Calculated properties

| crystal | symmetry | case | lab value | functional | remark | result |
|---|---|---|---|---|---|---|
| In3GaTe2Se2 | - | sheet, uniaxially strained in-plane by +2%, normal to a shortest lattice vector | - | PBEsol | - | CBM effective mass 0.17 m_e |
| tetragonal PbTiO3 | - | - | volume 12.63 Å³/atom (diffraction) | SevenNet-l3i5+D3(BJ) (machine-learned potential) | - | average volume per atom 13 Å^3/atom |
| WTi2VO8 | #47 | cell parameters taken from WNb2VO8 | - | PBE | - | total magnetic moment per atom 0.2 Bohr magnetons per atom |
| TaNbN2 | P-6m2 | +3.6% uniaxial strain along [1-100] | - | r²SCAN | - | density of electronic states g(E) within roughly 0.2 eV on either side of the Fermi level 0.043 states/eV per atom |
| NiCu5 | #123 | uniaxially strained by +0.5% along [100] | - | PBE | - | average volume per atom 12 Å^3/atom |
| Cd2SSe | #160 | - | - | Stillinger-Weber (force field) | without LO-TO splitting | highest phonon wavenumber at q = 0 (without LO–TO splitting) 363 1/cm |
| TiSi | #65 | uniaxially strained by -0.8% along [001] | - | LDA | - | lowest ω_opt(Γ) (< 0 if imaginary) 134.0 1/cm |
| NaH | Fm-3m | -1.2% uniaxial strain along [001] | unstrained NaH (rock-salt, Fm-3m): density 1.396 g/cm³ | PBEsol | - | mass density 1.459 g/cm³; average nearest-neighbor distance ⟨d_NN⟩ 2.367 Å; shortest Na–neighbor distance in the first coordination shell 2.367 Å; largest Na–ligand distance in the first coordination shell 2.402 Å; avg. transverse strain ε_T 0.254 % |
| NiAs-type TiSb | P63/mmc | +3% uniaxial strain along [0001] | - | PBEsol | - | density of electronic states g(E) within roughly 0.2 eV on either side of the Fermi level 0.964 states/eV per atom; mean magnitude of the group velocity on the Fermi surface 2.535 10⁵ m/s; ΔE vs. the undeformed cell 3.832 meV/atom; applied uniaxial stress (σ > 0 for tension) 1.916 GPa |
| CsNaGeAs2 | #46 | - | - | LDA | - | computed energy band gap 0.8 eV |
| S | #154 | - | S (orthorhombic (rhombic), Fddd): highest zone-centre phonon 477 cm⁻¹ (100 K, Raman-active Ag internal mode, Raman scattering) | r²SCAN | without LO-TO splitting | highest phonon wavenumber at q = 0 (without LO–TO splitting) 492 1/cm |
| MgSn5O6 | #8 | - | - | PBE | - | hole eff. mass (directional harmonic avg.) 0.790 m_e |
| CdZn3Te4 | #215 | - | - | HSE06@PBE | - | computed energy band gap 1.9 eV |
| Cu2SnO4 | #227 | - | - | HSE06 | - | total magnetic moment per atom 0.3 Bohr magnetons per atom |
| SrCoCO2 | #123 | - | - | PET-OMat-S (machine-learned potential) | - | single-crystal elastic constant C44 7.07 GPa; Poisson's ratio (Voigt–Reuss–Hill average) 0.365 |
| ZrTaSi4 | #38 | - | - | PBEsol | - | density of electronic states g(E) within roughly 0.2 eV on either side of the Fermi level 0.445 states/eV per atom |
| Ta2Nb2AsN3 | #5 | - | - | PET-OMAD-S (machine-learned potential) | - | ΔH_f -0.8 eV per atom |
| SiGe | #51 | uniaxially strained by +3.6% along [001] | - | PBE | - | lowest ω_opt(Γ) (< 0 if imaginary) 102.8 1/cm |
| In2AlSb3 | #119 | cell parameters taken from In2GaSb3 | - | LDA | - | average nearest-neighbor distance ⟨d_NN⟩ 2.709 Å; average nearest-neighbor distance at the 4-coordinate Al site 2.657 Å |
| SnGeSe4 | #164 | - | - | PBE+D3(BJ) | - | unit-cell parameter a 3.731 Å; unit-cell edge length c 11.82 Å; mass density 5.909 g/cm³; average nearest-neighbor distance ⟨d_NN⟩ 2.657 Å |
| Hf2TiN3 | #12 | [001] axis strained by -3%, remaining dimensions unchanged | - | PBEsol | - | average nearest-neighbor distance ⟨d_NN⟩ 2.155 Å; shortest Ti–neighbor distance in the first coordination shell 2.124 Å; largest Ti–ligand distance in the first coordination shell 2.274 Å |
| zircon-type ThGeO4 | - | [100] axis strained by -3%, remaining dimensions unchanged | - | r²SCAN | - | static dielectric constant 13 |
| L12 TiPt3 | Pm-3m | - | a = 3.898 Å (L1_2, 298 K) | r²SCAN | - | unit-cell parameter a 3.925 Å; mass density 17.39 g/cm³; average nearest-neighbor distance ⟨d_NN⟩ 2.775 Å; shortest Ti–neighbor distance in the first coordination shell 2.775 Å; largest Ti–ligand distance in the first coordination shell 2.775 Å |
| Nb3RuN4 | P3m1 | +1.5% biaxial strain in the (0001) plane | - | MACE-MPA-0 (machine-learned potential) | doubtful: it relaxed to a cell whose proportions differ from the given one's by over 8% | ΔE vs. the undeformed cell 3.292 meV/atom; average in-plane stress (tensile positive) 2.834 GPa |